Co (space group Fm-3m) / GGA-PBEsol / atomic volume: 10 Å^3/atom [expt.: volume 11.13 Å³/atom (diffraction)]
hexagonal ZnTe (space group No. 186) / GGA-PBEsol (remark: without LO-TO splitting) / maximum zone-center phonon frequency (no LO-TO splitting): 184 cm^-1 [expt.: ZnTe (zinc blende, F-43m): highest zone-centre phonon 177 cm⁻¹ (single crystal, 300 K, off-resonance Raman)]
K₂PtC₂ (space group No. 164), +3.6% [11-20]/[1-100] shear strain / SCAN (remark: doubtful) / conduction-band effective mass: 0.22 m_0
NiSb₂ (space group No. 58), biaxially strained by +1.6% in the (010) plane, cell otherwise fixed / GGA-PBEsol / lowest q = 0 optical phonon frequency ν_opt (minus sign if imaginary): 82.66 cm^-1
HgMnF₄ (space group No. 215) / revPBE / magnetic moment per atom: 0.0 μ_B/atom
Cd₂SeTe (space group No. 156), biaxially strained by +0.8% in the (0001) plane / GGA-PBEsol / strain along the (0001) plane normal: -0.672 %
WNbP₂Br₂ (space group No. 187), biaxially strained by +0.8% in the (0001) plane / rev-vdW-DF2 / strain along the (0001) plane normal: -0.535 %
AuAl5S8 (space group F-43m) / GGA-PBE / density: 3.703 g/cm^3 / mean distance to the closest neighbouring atom: 2.363 Å / lattice parameter a: 10.18 Å / average distance from the Au site to its 4 nearest neighbors: 2.415 Å
SnSi₄C₅ (space group No. 160), biaxially strained by +2.4% in the (11-20) plane / PET-OMAD-S+D3(BJ) (machine-learned potential) / atomic volume: 12 Å^3/atom
GaTe, freestanding sheet, +6% in-plane biaxial strain / GGA-PBEsol / ionization potential (IP): 5.2 eV
Au₂Ga₂S₃Se (space group No. 6) / GGA-PBE / average distance from the Au site to its 4 nearest neighbors: 2.651 Å
Y4MgZnS8 (space group F-43m), +1.5% uniaxial strain along [111], other dimensions held / r²SCAN / computed VBM–CBM gap: 1.6 eV
KLaZr2O6 (space group Pmm2) / SevenNet-0 (machine-learned potential) (remark: without LO-TO splitting) / maximum zone-center phonon frequency (no LO-TO splitting): 728 cm^-1
Rb₂LiCr₃F₁₂ (space group No. 166) / PBE+U / lattice parameter a: 7.357 Å / unit-cell edge length c: 17.93 Å
α-GeSe (space group Pnma) / HSEsol / computed VBM–CBM gap: 1.2 eV [expt.: band gap 1.0 eV (single crystal, optical absorption)]
SiWN₂ (space group No. 156) / PET-OMat-S (machine-learned potential) / B0: 278 GPa